Simulation summary

| Formula | Symmetry | Case | Functional | Remark | Result | observed |
|---|---|---|---|---|---|---|
| Cd2SSe(11-20) surface | No. 166 | film 8.0 angstroms in thickness | optB86b-vdW | - | CBM depth below vacuum 5.15 eV | - |
| CdCl2-type NiCl2 | No. 166 | freestanding sheet, 1 layer thick | PBE+D3(BJ) | - | energy of cleavage 0.23 J m⁻² | - |
| CrB-type CaSi | - | Ga incorporated on the Si sublattice, substituted fraction x = 1/16 | r2SCAN | doubtful: it includes the strain energy of another functional's geometry | ΔE_sub -0.08 eV | - |
| YCd2 | No. 191 | - | WC | - | DOS near E_F (about ±0.2 eV) 0.723 states/eV per atom; Fermi velocity averaged over the Fermi surface 5.332 10⁵ m/s | - |
| hcp Zn(11-20) surface | No. 194 | film 9.2 angstroms in thickness | LDA | doubtful | DOS near E_F (about ±0.4 eV) 0.381 states/eV per atom | - |
| IrPtGe2(100) surface | No. 31 | film 5.5 angstroms in thickness | PBEsol | doubtful | DOS near E_F (about ±0.2 eV) 0.520 states/eV per atom | - |
| SnGeSi10 | No. 8 | - | PET-MAD-S 1.6 (machine-learned potential) | - | heat of formation 0.07 eV per atom | - |
| WMo3Se2Te6 | No. 156 | - | rVV10 | - | unit-cell parameter a 3.535 Å; cell length c 27.97 Å | - |
| Al3P2As(11-20) surface | No. 156 | film 5.9 angstroms in thickness | HSE06@PBE | - | theoretical band gap 1.01 eV | - |
| PtNi3Si4 | No. 26 | neutral Ni vacancy defect (site 1 of 3), periodic cell with 32 atoms | PBE | - | DOS near E_F (about ±0.4 eV) 0.300 states/eV per atom | - |
| InGa3S4 | No. 156 | Cl incorporated on the S sublattice (site 1 of 4), dopant: Cl, 25% | PBE+D3(BJ) | - | unit-cell parameter a 3.652 Å; cell length c 15.62 Å; mean distance between the dopant and its 3 nearest neighbours 2.616 Å; atomic volume change ΔΩ/Ω_0 -0.020 % | - |
| MoS2 | - | Re incorporated on the Mo sublattice in a sheet, dopant: Re, 25% | PBE | - | work function Φ 3.98 eV | - |
| LaMnSi2 | No. 63 | - | PBEsol | - | DOS near E_F (about ±0.4 eV) 0.532 states/eV per atom; spin polarisation of the electronic states near the Fermi level -23.66 %; max. atomic spin moment m_s 1.766 Bohr magnetons | ordered moment = 2.07 μB (for Mn, give or take 0.19, at 2 K, by neutron diffraction, on a powder) |
| matlockite-type BaFCl | P4/nmm | (100) surface, 6.6 Å film | vdW-DF-cx | - | CBM depth below vacuum 0.37 eV | - |
| Sb2Se3 | No. 62 | freestanding sheet, 1 layer thick | rev-vdW-DF2 | - | energy of cleavage 0.44 J m⁻² | - |
| LaY3Zr4O14 | No. 166 | - | SevenNet-0+D3(BJ) (machine-learned potential) | - | speed of sound (shear waves, polycrystal) 3.785 km s⁻¹; Debye temperature derived from elastic moduli 526.8 K | - |